Computed values

[r2SCAN] orthorhombic GaIn4AsSb4 (Imm2, orthorhombic), at 4.5 GPa (remark: without LO-TO splitting): top zone-centre optical mode = 227 1/cm
[PBEsol] wolframite-type gallium tantalate, -0.5% uniaxial strain along [100]: E_strain = 0.159 meV/atom, uniaxial tensile stress (negative in compression) = -0.927 GPa
[PET-MAD-S 1.6 (machine-learned potential)] trigonal Pd2SrRaO6 (P3m1, trigonal): mean atomic volume = 14.6 A^3/atom
[HSE06+BSE] orthorhombic GeGa2O4 (Ama2, orthorhombic), +2% biaxial strain in the (010) plane, other dimensions held: electron–hole binding energy of the lowest direct excitonic state = 0.660 eV, photon energy of the first optically allowed exciton resonance = 3.970 eV, n at 589 nm including e–h interaction = 2.086
[optB88-vdW] TiNbPd2 (P4/mmm): formation energy = -0.42 eV/atom
[LDA] monoclinic GaTe (C2/m): calculated VBM–CBM gap = 0.85 eV [measured: band gap = 1.66 eV (monoclinic layered, photoluminescence)]
[HSE06] tetragonal GaTiAs (P4/nmm, tetragonal): calculated VBM–CBM gap = 0.00 eV
[PBEsol] tetragonal MgZn2Rh4Ti (P4/mmm, tetragonal): calculated VBM–CBM gap = 0.00 eV
[HSE06] rhombohedral CuCo3Ca2 (R-3m, rhombohedral), on the lattice of Ca2Co3Au: net magnetization = 0.76 μ_B/atom
[r2SCAN] TaTi3CN3 (P3m1), on the lattice of TaW3CN3: average DOS within approximately ±0.2 eV of the Fermi level = 0.483 states/eV per atom, spin polarization near the Fermi level = 39.79 %, highest spin moment of any atom = 0.315 μ_B
[PBEsol] trigonal LuZnRbBr6 (P312, trigonal): incompressibility = 15 GPa
[vdW-DF3-opt2] tetragonal AlInLi2Se4 (I-4, tetragonal): hole effective mass mh* harmonically averaged over directions = 0.592 m_e
[r2SCAN] tetragonal SrGeN2 (I-42d, tetragonal): Debye temperature from elastic constants = 461.7 K
[AM05] cubic Au2HfMg (Fm-3m, cubic), on the lattice of MgHfPd2: average DOS within approximately ±0.2 eV of the Fermi level = 0.450 states/eV per atom, mean Fermi velocity ⟨vF⟩ = 6.733 10⁵ m/s
[PBEsol] rhombohedral Mg2Cd3SeTe4 (R3m, rhombohedral) (remark: doubtful): average ε∞ = 7.283, lattice thermal conductivity (κxx + κyy + κzz)/3 at 300 K = 4.079 W/mK, κL (⊥ c, 300 K) = 4.399 W/mK, lattice thermal conductivity parallel to c (300 K) = 3.440 W/mK, direction-averaged lattice contribution to the thermal conductivity at 300 K with every element isotopically pure = 4.156 W/mK, zero-frequency electronic refractive index (directional average) = 2.699
[r2SCAN] monoclinic Ca4H6BrCl (C2/m, monoclinic), +1.5% biaxial strain in the (010) plane: static dielectric constant = 14.1